crystal, space group, case, functional, theoretical E_gap [eV], experiment
Mg2SSe, P-4m2, +0.8% uniaxial strain along [001], r²SCAN+D3(BJ), 3.5, -
GeBi4Te7, P-3m1, -, HSE06@PBE, 0.7, band gap = 0.21 eV (electrical resistivity)
monoclinic ordered Sn0.5Si0.5O2, P2, "biaxial ε_∥ = +0.8%, (010) plane", r2SCAN, 2.8, -
Rb3TaO8, I-42m, -, HSE06@PBE, 5.6, -
GeBiSbTe4, -, "nanosheet, +2.4% in-plane biaxial strain", HSE06, 0.4, -
ZrO2, P42/nmc, -1.2% uniaxial strain along [001], PBEsol, 3.9, "unstrained ZrO2 (tetragonal, P42/nmc): band gap = 5.8 eV"
cubic BaF2, Fm-3m, using the SrF2 cell parameters, HSE06@PBE, 9.5, "unstrained BaF2 (cubic fluorite, Fm-3m): band gap = 11.0 eV"
monoclinic ScSbSeTe2, Cm, -, PBEsol, 0.3, -
orthorhombic ordered Ge0.25Si0.75O2, Cmmm, -, PBE, 3.6, -
monoclinic ScInGaN3, C2/m, -, LDA, 1.7, -
trigonal ordered Si0.5Ge0.5, P3m1, -, PBEsol0, 1.6, "Si0.5Ge0.5 (alloy, amorphous): optical gap = 1.45 eV (film, hydrogenated a-Si,Ge:H, about 50 at.% Ge, glow discharge, Tauc plot)"
rhombohedral MgZnSn2O6, R3, -, HSE06, 3.6, -
tetragonal ordered W0.5Mo0.5O3, P4mm, -, HSE06, 1.2, -
hexagonal SrZrRu6Si4, P6/mmm, -, r2SCAN, 0.0, -
orthorhombic ordered WS1.5Te0.5, Imm2, -, PBE, 0.3, -
hexagonal CdTe, P63mc, "biaxial ε_∥ = +0.8%, (0001) plane", PBE, 0.8, "CdTe (P63mc): band gap = 1.47 eV (film, UV-Vis absorption)"
WMoSe4, P-6m2, -, optB88-vdW, 0.9, "Mo0.5W0.5Se2 (monolayer, P63/mmc): optical gap = 1.57 eV (monolayer, 300 K, photoluminescence)"
orthorhombic CaSrTi2O6, Amm2, "-3% equibiaxial strain in (001), other strain components zero", r²SCAN+D3(BJ)-ATM, 2.5, -
HfZr2SiO8, C2/m, -, HSE06, 4.1, -
orthorhombic In5GaN6, Pmm2, -, LDA, 0.0, -
monoclinic Ge2Si5C, Pm, -, PBE, 0.0, -
tetragonal Rb2CuBiF6, P4/mmm, using the K2CuBiF6 cell parameters, PBE, 0.0, -
L12 Fe3Ga, Pm-3m, +3% uniaxial strain along [001], WC, 0.0, -
orthorhombic HfGe2SiO8, Cmmm, -, GLLB-SC, 4.5, -
tetragonal NiPt, P4/mmm, using the NiFe cell parameters, PBEsol, 0.0, "unstrained Pt0.5Ni0.5 (alloy, disordered fcc, Fm-3m): band gap = 0 eV (a metal, no gap)"
8H-SiC, P63mc, +0.8% biaxial strain in the (0001) plane, HSE06@PBE, 2.7, "unstrained SiC (8H, P63mc): band gap = 2.86 eV (indirect, exciton gap)"
Ba2SrTi3O9, Pm, -, PBE, 2.2, -
triclinic Cu2ZnSnS3Se, P1, P1 atomic arrangement with 42% mixed pairs, PBE0, 1.9, -
tetragonal SrAl2HfO6, P4/mmm, -, HSE06@PBE, 4.0, -
cubic Fe7Co, Im-3m, "+2.4% equibiaxial strain in (001), other strain components zero", PBEsol, 0.0, -
alpha-Si3N4, -, "+2.4% equibiaxial strain in (0001), other strain components zero", PBE, 4.2, "unstrained Si3N4 (P31c): optical gap = 5.6 eV (powder, diffuse reflectance edge)"
trigonal InGaAl2P4, P3m1, "biaxial ε_∥ = +1.5%, (0001) plane", PBE0, 2.4, -